Simulation summary

At the LDA level, Rb2SBr4 (I4/mmm) (+4.5% shear strain between [100] and [001]) shows an electron effective mass of 0.70 m_e.
At the r2SCAN level, orthorhombic PbZrO3 (biaxial ε∥ = +1%, (001) plane) shows an electron effective mass of 0.38 m_e.
At the AM05 level, Ba2MoO5 (I4mm, no. 107) shows an electron effective mass of 2.27 m_e.
According to PBEsol, BaCa3Te4 (Cmmm, no. 65) (remark: doubtful) has an electron effective mass of 0.35 m_e.
According to r2SCAN, InGaF6 (R-3, no. 148) has an electron effective mass of 0.51 m_e.
According to HSE06, PbAs2O6 (P-31m, no. 162) (keeping the PbV2O6 lattice) has an electron effective mass of 0.37 m_e.
According to vdW-DF2, Bi2O2Se (I4/mmm) (remark: doubtful: the gap is so narrow that the bands may be inverted) has an electron effective mass of 0.16 m_e. In experiments on it, the electron mass is 0.17 m_e (tetragonal anti-ThCr2Si2 type, single crystal, in the basal plane, Shubnikov-de Haas).
According to LAK, B-Ta2O5 (C2/c) (remark: doubtful) has an electron effective mass of 2.31 m_e.